Simulation summary

Within evGW0@r²SCAN, chalcopyrite zinc germanium arsenide (+2.4% isotropic strain within the (110) plane) is found to have a calculated band-gap energy of 0.80 eV. In the lab, unstrained ZnGeAs2 (I-42d) shows a band gap of 1.15 eV.